Simulation summary

Q: What does PBE give for CuV2S4 (space group Fd-3m)?
A: The largest atomic moment is 1.14 μB, the magnetisation is 0.00 T, the size of the spin polarisation at Fermi level is 0.0 % and the lead of parallel spins over the best other order is -19 meV per magnetic atom.

Q: What does r2SCAN+U give for trigonal strontium mercury nickel oxide Sr₂HgNi₂O₅ (space group P-3m1)?
A: The theoretical least direct gap is 1.13 eV.

Q: What does r²SCAN give for Sr4FeRuO8 (space group P4/mmm) (remark: the magnetic order is undecided)?
A: The net moment is 0.4 μB per atom.

Task: estimate the r2SCAN+D4 result for monoclinic PNH₃Cl₃ (space group P2₁/m) (spin-paired calculation).
Answer: density 1.77 g/cm³

Q: What does HSE06 give for monoclinic Te₂Se (space group C2)?
A: The theoretical least direct gap is 0.94 eV.

Task: estimate the r²SCAN result for tetragonal CsCo₂Bi₂ intermetallic (space group I4/mmm).
Answer: energy of formation 0.1 eV per atom

Task: estimate the r²SCAN result for monoclinic calcium rhenium technetium oxide Ca₂ReTcO₆ (space group P2₁).
Answer: net moment 0.0 μB per atom

Q: What does r2SCAN+rVV10 give for rhombohedral copper vanadium chloride Cu₂V₃Cl₈ (space group R-3m)?
A: The net moment is 0.0 μB per atom.

Task: estimate the r2SCANh result for trigonal MgZn₂AsP (space group P3m1).
Answer: volume 18 Å³ per atom

Q: What does PBE give for triclinic K₃Mn₃Br₄Cl₈ (space group P-1)?
A: The energy of formation is -1.3 eV per atom.

Q: What does r2SCAN+rVV10 give for monoclinic potassium holmium beryllium fluoride KHoBeF₆ (space group P2₁/m)?
A: The shear modulus is 32 GPa and the Young's modulus is 81 GPa.

Q: What does r2SCAN+D3 give for RbCH4(HF2) (space group Imm2)?
A: The energy of formation is -1.2 eV per atom.

Q: What does r2SCAN, Reuss's bound at 300 K give for rhombohedral RuOsIr₂ intermetallic (space group R-3)?
A: The Reuss bulk modulus at 300 K by r2SCAN is 370 GPa.

Q: What does r²SCAN give for trigonal barium calcium arsenide BaCa₂As₂ (space group P-3m1)?
A: The net moment is 0.0 μB per atom.

Task: estimate the PBE result for orthorhombic zirconium iron phosphide ZrFeP (space group Pnma).
Answer: net moment 0.0 μB per atom

Q: What does HSE06 give for Na4SiO4 (space group P-43n)?
A: The volume is 12 Å³ per atom.
As measured, Na4SiO4 (P-1) has a volume of 12.71 Å³/atom (diffraction).

Q: What does r²SCAN give for orthorhombic LuNiGa intermetallic (space group Imm2)?
A: The energy of formation is -0.6 eV per atom.

Q: What does r²SCAN give for ScFeRu2 (space group Fm-3m)?
A: The net moment is 0.0 μB per atom.

Task: estimate the r²SCAN result for hexagonal sodium strontium vanadium arsenide Na₃Sr₃VAs₄ (space group P6₃mc).
Answer: theoretical band gap 0.2 eV

Task: estimate the r2SCAN+rVV10 result for orthorhombic Cu(OH)F (space group P2₁2₁2₁).
Answer: largest atomic moment 0.70 μB, magnetisation 0.00 T and lead of parallel spins over the best other order -19 meV per magnetic atom

Q: What does r²SCAN give for tetragonal Ca₂Mn₅Ga₃ intermetallic (space group I4/mmm) (remark: the magnetic order is undecided)?
A: The largest atomic moment is 3.84 μB, the magnetisation is 0.71 T, the size of the spin polarisation at Fermi level is 14 % and the lead of parallel spins over the best other order is -95.5 meV per magnetic atom.

Q: What does r2SCAN+U give for rhombohedral manganese tungsten oxide Mn₃WO₆ (space group R-3)?
A: The lesser of the donor's d share of the valence edge and the acceptor's d share of the conduction edge is 47 %.

Q: What does r2SCAN+rVV10 give for Ba3Sb2 (space group R-3c)?
A: The net moment is 0.0 μB per atom.

Task: estimate the r2SCAN+rVV10 result for La5Bi3 (space group P63/mcm).
Answer: density 8.06 g/cm³, energy above competing phases 12 meV/atom, cohesive energy 4.61 eV/atom and states at Fermi level 0.72 per eV per atom